Formula	Space group	System	Method	Atomic volume [Å³ per atom]	lab value
Zr$_4$CN$_3$	No. 65	-	DFT (PBEsol)	12.0	-
RhNiAs	No. 216	-	DFT (PBEsol)	14.2	RhNiAs (P4/nmm): volume 13.05 Å³/atom (diffraction)
Ca$_2$AsPS$_6$	No. 146	-0.5% isotropic strain within the (0001) plane	DFT-LDA	22.4	-
YTi$_5$Al$_4$	No. 123	-	HSE06 hybrid DFT	17.4	-
Ge2Si3	R3m	-	DFT (PBEsol)	21.0	-
VP4	C2/c	-0.8% biaxial strain in the (100) plane	r2SCAN meta-GGA	15.6	-
half-Heusler TaFeSb	No. 216	+2.4% isotropic strain within the (111) plane	r²SCAN+rVV10	17.6	-
HfVGa	P4/nmm	-	r2SCAN meta-GGA	16.7	-
Pd$_3$Pt$_5$B$_4$	No. 8	-	r²SCAN+SOC	12.9	-
ZnIn$_2$Se$_4$	No. 160	-	LDA+U	24.9	ZnIn2Se4 (I-4): volume 26.60 Å³/atom (diffraction)
ordered Si$_{0.5}$Sn$_{0.5}$	No. 187	at 1.5 GPa	r2SCAN meta-GGA	26.5	-
AgCdICl$_2$	No. 8	-	DFT-LDA	27.5	-
ordered Si$_{0.25}$Ge$_{0.75}$O$_2$	No. 81	-	r2SCAN meta-GGA	15.6	-
LiNbRhGa	No. 216	-	DFT-LDA	13.7	-
BaPtNi	No. 74	-	vdW-DF2	22.5	-
TiAl3	Pmmm	-	DFT-LDA	15.5	-
ScMoN$_3$	No. 40	+1.5% isotropic strain within the (100) plane	DFT (PBEsol)	13.1	-
Y2SbO2	I4/mmm	-	SCAN+rVV10	19.4	-
Nb$_2$W	No. 12	-	TM	17.0	-
NiAu$_7$	No. 225	-	EAM (force field)	16.3	-
Ge$_2$N$_2$O	No. 36	-	PET-MAD-S 1.6 (machine-learned potential)	13.8	volume 13.68 Å³/atom (diffraction)
AlGa$_3$GeAs$_2$Se	No. 8	-	r2SCAN meta-GGA	23.3	-
Ga3BNSb3	Amm2	-	DFT (PBEsol)	20.9	-
Zr$_2$S	No. 194	-	DFT (PBEsol)	19.7	-
Ta2FeCoNi4	Cmmm	-	r2SCAN meta-GGA	12.2	-
ScBiS$_2$	No. 15	uniaxial strain ∥ [010]: -0.8%	HSE06 hybrid DFT	24.5	-
CsAgPo	No. 129	-	DFT-LDA	35.4	-
HfRuCoSi	No. 216	-	DFT (PBEsol)	13.7	-
HfTaS3Se	P3m1, No. 156	-	vdW-DF-cx	20.8	-
TaFeCoSi	No. 216	-	HISS	12.3	-
Sc2Cu2Zn	Immm	-	DFT (PBEsol)	16.3	-
ZrSiC$_2$	No. 186	-2.25% isotropic strain within the (0001) plane	r2SCAN meta-GGA	12.9	-